DFT results

crystal, symmetry, system, method, remark, result, expt.
cubic strontium fluoride, -, -, rSCAN, doubtful: it includes the strain energy of another functional's geometry, heat of formation -4.27 eV atom⁻¹, formation enthalpy = -1216.3 kJ/mol (298 K)
B1 niobium monocarbide, -, "(001) surface plane, 6.7 Å film", PBE, -, γ_surf 1.43 J m-2, NbC (Fm-3m): mean surface energy = 2.35 J/m²
Ge₅C₃, Cm, "arsenic substituting for carbon (AsC) (site 2 of 3), 11.1% As", r2SCAN, -, DOS near EF (about ±0.4 eV) 0.153 states/eV per atom, -
PdTa₂Te₂SSe₃, -, 2D sheet, PBE, -, heat of formation -0.59 eV atom⁻¹, -
CaCd₂As₂, P3̄m1, "(112̄0) surface plane, 8.9 Å film", PBE0@PBE, -, computed band gap 1.51 eV, -
aluminum antimonide (AlSb), F4̄3m, -, PET-OMAD-S+D3(BJ) (machine-learned potential), -, Voigt–Reuss–Hill shear modulus 30.22 GPa; E_VRH 76.94 GPa; C11 83.28 GPa; C12 43.09 GPa; C44 39.73 GPa; νH 0.273, "shear modulus = 33 GPa (polycrystal, 298 K), Young's modulus = 83 GPa (polycrystal, 298 K), C11 = 89.4 GPa (ZnS type, single crystal, adiabatic), C12 = 44.25 GPa (zincblende, 300 K), C44 = 40.76 GPa (single crystal, 298 K), Poisson's ratio = 0.268 (isotropic average of measured elastic constants)"
VMnP, P4/nmm, "(100) surface plane, 8.7 Å film", PBE, doubtful, nearest-neighbor distance averaged over all atoms 2.342 Å; film thickness measured between the outermost atomic centers 7.391 Å; shortest interatomic distance 2.285 Å, -
aluminium chloride (AlCl₃), C2/m, "2D sheet, 3 layers", r²SCAN+D4, -, cleaving energy 0.16 J m-2, -
HfZr2N3, I4/mmm, "C substituting for N (next to 4 Hf and 2 Zr), 16.7% C", PBE, -, DOS near EF (about ±0.4 eV) 0.296 states/eV per atom, -
Na₄Li₂CdCl₈, I4/mmm, -, PBE, -, average volume per atom 22.8 Å³ per atom, -
Cd2SSe, R-3m, -, SevenNet-l3i5 (machine-learned potential), -, heat of formation -0.49 eV atom⁻¹, -
Mo₄S₄SeTe₃, P3m1, "vanadium substituting for molybdenum (next to 6 S), 25% V", LDA, "doubtful: the moment doesn't fit the electron count, so bands are partly filled on this k-mesh", net spin magnetic moment per cell 0.696 Bohr magnetons; maximum site-projected spin moment 0.776 Bohr magnetons, -